Formula; Space group; Case; Functional; Remark; Highest zone-center phonon [cm⁻¹]; experiment
MgCdSSe; R3m; -2.4% uniaxial strain along [0001]; PBEsol; without LO-TO splitting; 346; -
wurtzite SiGe; P63mc; -1% uniaxial strain along [1-100]; Tersoff (force field); without LO-TO splitting; 454; Si0.5Ge0.5 (diamond-type random alloy, Fd-3m): highest zone-centre phonon = 490 cm⁻¹ (film, 300 K, Raman scattering)
cubic ZrO2; -; -; PBE; without LO-TO splitting; 555; ZrO2 (monoclinic, P21/c): highest zone-centre phonon = 757 cm⁻¹ (highest Raman-active mode, Raman spectroscopy)
HfGeO4; Cmmm; -1% biaxial strain in the (001) plane; LDA; without LO-TO splitting; 841; -
Zn2Cd2Se3Te; Pmm2; -; SevenNet-l3i5 (machine-learned potential); without LO-TO splitting; 193; -
anatase TiO2; I41/amd; -; r2SCAN; without LO-TO splitting; 631; highest zone-centre phonon = 639 cm⁻¹ (anatase, powder, Raman)
Zr2CN; P4/mmm; -; PBEsol; without LO-TO splitting; 521; -
RbCaInP2; P-4m2; +1.2% isotropic strain within the (001) plane; MACE-MPA-0 (machine-learned potential); without LO-TO splitting; 267; -
Ca3Zr2S4Te3; I4mm; -; MACE-MPA-0 (machine-learned potential); without LO-TO splitting; 402; -
In4Ga2N3As3; Cm; -; PET-MAD-S 1.6 (machine-learned potential); without LO-TO splitting; 514; -
CdSiSb2; P4/mmm; -; PBE; without LO-TO splitting; 118; -
TiMo2N3; P63/mmc; -; PBE; without LO-TO splitting; 595; -
YGaO3; P63/mmc; -; PBEsol; without LO-TO splitting; 708; -
Sc2GeSiO7; Cm; -; MACE-MPA-0 (machine-learned potential); without LO-TO splitting; 1013; -
K2SbNbO6; P4/mmm; -; SevenNet-0 (machine-learned potential); without LO-TO splitting; 759; -
SnS; P63mc; in the unit cell of PbS; r2SCAN+rVV10; without LO-TO splitting; 247; -
hexagonal CdTe; P63mc; +0.8% isotropic strain within the (0001) plane; SevenNet-l3i5+D3(BJ) (machine-learned potential); without LO-TO splitting; 143; unstrained CdTe (F-43m): highest zone-centre phonon = 141 cm⁻¹ (Raman scattering)
PbTiBr6; P312; -; r2SCAN+D3(BJ); without LO-TO splitting; 243; -
Ag2Au2OSe; Amm2; -; SevenNet-0 (machine-learned potential); without LO-TO splitting; 487; -
zinc-blende BeS; F-43m; -; r2SCAN; without LO-TO splitting; 564; -
ZrN; P63/mmc; -0.8% isotropic strain within the (0001) plane; PBEsol; without LO-TO splitting; 642; -
GaAlP2; P-4m2; -; PBE; without LO-TO splitting; 423; -
hcp Al; P63/mmc; -; PBEsol; without LO-TO splitting; 308; -
zinc-blende GaP; F-43m; -1% biaxial strain in the (110) plane; PET-OMAD-S (machine-learned potential); without LO-TO splitting; 356; unstrained GaP (zinc blende, F-43m): highest zone-centre phonon = 367 cm⁻¹ (Raman spectroscopy)
spinel Zr3N4; -; -; PBEsol; without LO-TO splitting; 776; -
melonite (NiTe2); -; -; optB88-vdW; without LO-TO splitting; 235; -
CaSnO3; Pm-3m; in the unit cell of CaTiO3; WC; without LO-TO splitting; 998; -
SnS2; -; two-dimensional crystal, uniaxially strained by +2% along a shortest lattice vector; r2SCAN+D3(BJ); without LO-TO splitting; 358; -
In2PAs; P-4m2; +4.5% shear strain between [001] and [100]; SevenNet-l3i5+D3(BJ) (machine-learned potential); without LO-TO splitting; 322; -
NbTaCSi; P4/mmm; -; MACE-MPA-0 (machine-learned potential); without LO-TO splitting; 439; -
TaWO5; Amm2; -; CHGNet 0.3.0 (machine-learned potential); without LO-TO splitting; 788; -
CdZnS2; P-4m2; under 4.5 GPa pressure; PBEsol; without LO-TO splitting; 331; -